DFT results

According to r²SCAN, AgNiSbS3 in P212121 has a closest Ni–S contact distance of 2.19 angstrom, a closest Sb–S contact distance of 2.47 angstrom and a closest Ag–S contact distance of 2.49 angstrom. According to r²SCAN, LiTa2H6 in C2/m has an average Li Bader charge of 0.89 e, an average Ta Bader charge of 1.50 e and an average H Bader charge of -0.65 e. At the r²SCAN level, Sc4Pt5 in P63/mcm shows a ΔHf of -1.20 eV/atom. At the r2SCAN+U shifted to the HSE06 gap level, CoSc2TiO6 in R3 shows a static refractive index n(0) of 2.14, an optical dielectric constant of 4.59, a RI at 589 nm of 2.21, a Δn (long-wavelength limit) of 0.065, an optical birefringence at 589 nm of 0.070 and a constringence of 24. According to r²SCAN, ZrPdAs in P-62m has a compression modulus of 153 GPa. According to r2SCAN+U, weberite-type Na2NiGaF7 has a F 2p PDOS per atom integrated over occupied states of 5.7 and a barycentre of the filled part of the F 2p band referenced to the valence band edge Ev of -3.20 eV. According to r²SCAN, YbCoC2 in Amm2 has an Yb local moment of 0.45 Bohr magnetons and a Co local moment of 0.50 Bohr magnetons. Measurements on it find an ordered moment of 1.32 μB (for Yb, the amplitude of a sine-wave modulation, at 1.3 K, by neutron diffraction, on a powder). At the r²SCAN level, Pd2Pt2Cu5 in P-1 shows an average QTAIM atomic volume of Pd of 14.8 Å^3, an average QTAIM atomic volume of Pt of 17.5 Å^3 and an average QTAIM atomic volume of Cu of 10.9 Å^3. According to r2SCAN+U, NiScTeO6 in P42nm has a Ni 3d PDOS per atom integrated over occupied states of 8.0, a barycentre of the filled part of the Ni 3d band referenced to the valence band edge Ev of -3.40 eV, a Sc 3d PDOS per atom integrated over occupied states of 1.1, a barycentre of the filled part of the Sc 3d band referenced to the valence band edge Ev of -3.14 eV, a Te 5s PDOS per atom integrated over occupied states of 0.7 and a barycentre of the filled part of the Te 5s band referenced to the valence band edge Ev of -9.76 eV. According to r²SCAN, ZrCoP in P21/m has a ΔHf of -1.10 eV/atom. At the r2SCAN+rVV10 level, C6H12Cl2MnN4O2 in P21/c shows an average QTAIM atomic volume of Mn of 10.5 Å^3, an average QTAIM atomic volume of C of 10.5 Å^3, an average QTAIM atomic volume of O of 18.4 Å^3, an average QTAIM atomic volume of N of 14.3 Å^3, an average QTAIM atomic volume of H of 4.3 Å^3 and an average QTAIM atomic volume of Cl of 31.8 Å^3. According to r²SCAN, Pt2InSi2 in C2/m has an average Pt Bader charge of -1.21 e, an average In Bader charge of 0.85 e and an average Si Bader charge of 0.78 e. According to HSE06, lanthanum lutetium oxide in R-3c has a computed minimum direct band gap of 5.65 eV, a bandgap calculated with spin–orbit coupling (SOC) of 5.61 eV and a computed lowest direct bandgap including spin-orbit interaction of 5.61 eV. Measurements on LaLuO3 (Pnma) find an optical gap of 5.6 eV (at an unstated temperature, on a single crystal). Measurements on LaLuO3 (perovskite, Pnma) find an optical gap of 5.6 eV. At the r2SCAN+rVV10 level, Na3La3PaS8 in R-3m shows a magnetisation μ0M of 0.029 T. According to r²SCAN, KPdAlF6 in P312 has a convex hull distance ΔE_hull of 29 meV atom⁻¹, a cohesive energy per atom of 4.41 eV/atom and a density of 3.42 g/cm³. At the r²SCAN level, CaGd2O4 in Fd-3m shows a modulus of rigidity of 46.0 GPa, an E of 122 GPa, a ν of 0.32, a density of 6.03 g/cm³, a bulk modulus of 114 GPa and a universal anisotropy index A^U of 0.32.